Pb12Ti11TcO35F in P4mm was studied in r2SCAN, where its ρ_calc equals 7.62 g/cm³, its energy above the lowest-energy combination of other phases equals 21 meV/atom, its E_coh per atom equals 5.66 eV per atom and its total DOS at the Fermi energy equals 0.00 per eV per atom.

Ac3Co2Ni4B6C3 in I4/mmm was studied in PBEsol, where its ρ_calc equals 8.76 g/cm³, its energy above the lowest-energy combination of other phases equals 80 meV/atom and its total DOS at the Fermi energy equals 0.30 per eV per atom.

IrTa8Si16N32 in Amm2 was studied in r2SCAN, where its ρ_calc equals 6.56 g/cm³, its energy above the lowest-energy combination of other phases equals 207 meV/atom and its E_coh per atom equals 6.31 eV per atom.

NaTl5Ag4S10 in I-4 was studied in r2SCAN+rVV10, where its ρ_calc equals 5.81 g/cm³, its energy above the lowest-energy combination of other phases equals 27 meV/atom and its E_coh per atom equals 3.11 eV per atom.

Within r2SCAN, Ca16Hf15TeO48 in P1 is found to have a ρ_calc of 6.81 g/cm³, an energy above the lowest-energy combination of other phases of 35 meV/atom and an E_coh per atom of 6.87 eV per atom.

MgHg2 in R3m was studied in vdW-DF-cx, where its ρ_calc equals 10.68 g/cm³, its energy above the lowest-energy combination of other phases equals 51 meV/atom and its total DOS at the Fermi energy equals 0.34 per eV per atom.

Within r2SCAN, LiF in Pnma is found to have a ρ_calc of 2.06 g/cm³ and an E_coh per atom of 4.33 eV per atom. In the lab, LiF (Fm-3m) shows a cohesive energy of 4.46 eV per atom (with the zero-point energy taken out). In the lab, LiF (rock-salt, Fm-3m) shows a density of 2.6 g/cm³.

Within r2SCAN, Sc7HfV7O28(CO4) in Fmm2 is found to have a ρ_calc of 4.16 g/cm³, an energy above the lowest-energy combination of other phases of 27 meV/atom and an E_coh per atom of 6.50 eV per atom.